Computed values

r2SCAN run on Ba2Zn3F10 (C2/m) finished: volume = 14 Å³ per atom
r2SCAN run on Ti3O (P-31c) finished: volume = 14 Å³ per atom; vs measured: volume 13.72 Å³/atom (diffraction)
rev-vdW-DF2 run on rhombohedral Bi2Te3 (R-3m) finished: volume = 35 Å³ per atom; vs measured: volume 33.95 Å³/atom (diffraction)
r2SCAN run on Al2S3 (R-3c) finished: volume = 17 Å³ per atom